First-principles data

PBE+rVV10L gives a sheet of Hf2ZrS6 (C2/m) (2 layers) an E_vac − E_CBM of 5.3 eV.
r²SCAN predicts that a sheet of In2SbI (remark: doubtful) has an ionization potential (IP) of 4.8 eV.
LDA predicts that a V3CN2(10-10) slab (P-3m1) (film thickness 10.1 Å) has a workfunction of 4.6 eV.
r2SCAN+rVV10 gives a zirconium atom occupying a titanium lattice site (3-fold site) in AlTi3C2 MAX phase (1-in-24 replacement) a density of states N(E) averaged over approximately EF ± 0.4 eV of 0.295 states/eV per atom.
Measurements on TaN (phase not stated) find a work function of 4.3 eV (film, approximate, gate metal). PBE predicts that the (10-10) face of TaN (tantalum nitride) (P-62m) (film thickness 10.5 Å) has a workfunction of 3.4 eV.
PBEsol predicts that the neutral sodium vacancy in NaSrAs (sodium strontium arsenide) (P-62m) (27-atom cell, μi = μi(pure element)) has an E_f of 1.6 eV.
PBE predicts that SrBaF2I2 (P21/m) has a calculated maximum bandgap in the neighbourhood of the Fermi energy of 4.155 eV and a calculated gap between the highest occupied and lowest unoccupied levels of 4.155 eV.
MACE-MPA-0 (machine-learned potential) gives the (010) face of PtPdSi2 (platinum palladium silicide) (Pmc21) (film thickness 12.2 Å) a surface energy per unit area of 1.7 J m-2.
rev-vdW-DF2 gives Co4Cu7Si (cobalt copper silicide) (P-43m) a density of states N(E) averaged over approximately EF ± 0.4 eV of 1.149 states/eV per atom, a spin polarization near the Fermi level of -53.47 % and a largest single-site spin moment (m_max) of 0.932 Bohr magnetons.
In the lab, KCl (Fm-3m) shows a surface energy of 0.11 J/m² (298 K). PBE+D4 gives the (110) surface of B2 KCl (Pm-3m) (8.1 Å film) (remark: doubtful: it includes the strain energy of another functional's geometry) a surface energy per unit area of 0.3 J m-2.
r²SCAN gives Hf substituting for Nb (site 1 of 2) in TiNb2TaC4 (P2/m) (12.5% Hf) a unit-cell parameter a of 5.452 Å, a b-axis lattice constant of 3.150 Å, a lattice constant c of 5.455 Å, an average distance from the impurity site to the 6 nearest atoms of 2.254 Å and a ΔV_atom/V_atom of 0.652 %.
LDA gives a FeB-type ZrSi(010) slab (film thickness 5.7 Å) a density of states N(E) averaged over approximately EF ± 0.2 eV of 0.439 states/eV per atom.
r²SCAN gives the neutral barium vacancy in double perovskite WZnBa2O6 (40-atom cell, μi = μi(pure element)) an E_f of 10.0 eV.
PBEsol0 gives molybdenite (MoS2) (P63/mmc) (with +2.4% equibiaxial strain applied parallel to (0001)) a calculated maximum bandgap in the neighbourhood of the Fermi energy of 1.839 eV and a calculated gap between the highest occupied and lowest unoccupied levels of 1.839 eV.
MACE-MPA-0+D3(BJ) (machine-learned potential) gives the (110) surface of NbN (I41md) (5.1 Å film) a surface energy per unit area of 3.4 J m-2.
r²SCAN gives a silicon atom occupying an arsenic lattice site (site 5 of 5) in Ba7Ga4As9 (barium gallium arsenide) (Pmmn) (1-in-18 replacement) (remark: doubtful) a density of states N(E) averaged over approximately EF ± 0.4 eV of 0.145 states/eV per atom.
PBE predicts that AlInGa4N6 (aluminum indium gallium nitride) (Cm) has an In–neighbour distance averaged over the 4 closest atoms of 2.158 Å and an Al–neighbour distance averaged over the 4 closest atoms of 1.923 Å.
PBE+D3(BJ) gives a sheet of NbScPS2 (R3m) (1 layer thick) (remark: doubtful) a workfunction of 6.3 eV.
rev-vdW-DF2 predicts that a sheet of α-PbO (N = 2 layers) has an E_vac − E_CBM of 2.5 eV.
PBEsol gives Ba2Pd4Bi3As (barium palladium bismuth arsenide) (I4mm) a mean atomic volume of 25 Å^3/atom.
PBEsol gives AlGa2PAs2 (Cm) an incompressibility of 75 GPa.
PBEsol predicts that a zinc atom occupying an aluminum lattice site (next to 6 Al, 3 Ta and 3 Ti) in Ti5TaAl2C4 (titanium tantalum aluminum carbide) (P3m1) (12.5% Zn-doped) has a density of states N(E) averaged over approximately EF ± 0.4 eV of 0.337 states/eV per atom.
PBEsol predicts that a (0001) film of TaGe2 (tantalum germanide) (roughly 9 Å in thickness, outermost Ta sites occupied by Nb) has a calculated Eg of 0.0 eV.
PBE predicts that an Al5PAs4(100) slab (I-4) (film thickness 17.8 Å) has an E_vac − E_CBM of 4.4 eV.
PBEsol gives RuIr2NiAl4 intermetallic (R-3m) a unit-cell parameter a of 4.189 Å and a lattice constant c of 20.45 Å.
LDA gives HfTi3O8 (hafnium titanium oxide) (Immm) a calculated Eg of 2.0 eV.
PBE predicts that NaLiAl2O4 (sodium lithium aluminum oxide) (C2/m) (remark: doubtful: it includes the strain energy of another functional's geometry) has a formation energy from the elements of -2.6 eV atom⁻¹.
WC gives BeAlCo2 intermetallic (Fm-3m) (remark: doubtful: it includes the strain energy of another functional's geometry) a formation energy referenced to the Pm-3m phases of BeCo and AlCo of 39.76 meV atom⁻¹.
HSE03 predicts that a sheet of GeSb2Te4 (remark: doubtful) has an ionization potential (IP) of 5.2 eV.
In experiments on Bi (R-3m), the volume is 35.07 Å³/atom (78 K, diffraction). PBEsol gives rhombohedral Bi a mean atomic volume of 34 Å^3/atom.
PBE gives a (10-10) film of CdSe (cadmium selenide) (roughly 8 Å in thickness, outermost Se sites occupied by S) an E_vac − E_CBM of 4.5 eV.
Experiment gives MgSiO3 (Pbca) a Poisson's ratio of 0.215 (295 K, Voigt-Reuss-Hill average of measured elastic constants). Experiment gives MgSiO3 (enstatite, Pbca) a Debye temperature of 734 K (298 K, from elastic constants). Experiment gives MgSiO3 (perovskite (GdFeO3 type), Pnma) a shear modulus of 184.2 GPa (Hill average). Experiment gives MgSiO3 (perovskite, Pnma) a longitudinal speed of sound of 10.7 km/s (300 K) and a transverse speed of sound of 6.69 km/s (298 K). Experiment gives MgSiO3 (phase not stated) a Young's modulus of 90 GPa (ceramic). rigid-ion Morse (force field) gives MgSiO3 (C2/m) a Voigt–Reuss–Hill shear modulus of 81.21 GPa, a Hill-averaged Young's modulus of 205.2 GPa, a Voigt-Reuss-Hill Poisson ratio ν_VRH of 0.264, a longitudinal acoustic velocity (polycrystalline average) of 8.778 km/s, a speed of sound (shear waves, polycrystal) of 4.973 km/s and a Debye temperature ΘD from the average sound velocity of 760.3 K.